When orthorhombic AgNCO in Cmcm is calculated with r2SCAN+D3(BJ), the theoretical energy gap is 2.2 eV. Experimentally, it has an optical gap of 4.0 eV (optical).
We ran BEEF-vdW on trigonal CaSn2Te3 in P-3m1 (+2% biaxial strain in the (0001) plane) and found that its theoretical energy gap is 0.7 eV.
We ran HSE on WHf2O6 in C2 and found that its theoretical energy gap is 2.0 eV.
When hexagonal YNi3B2 in P6/mmm (on the lattice of YRh3B2) is calculated with r2SCAN+rVV10, the theoretical energy gap is 0.0 eV.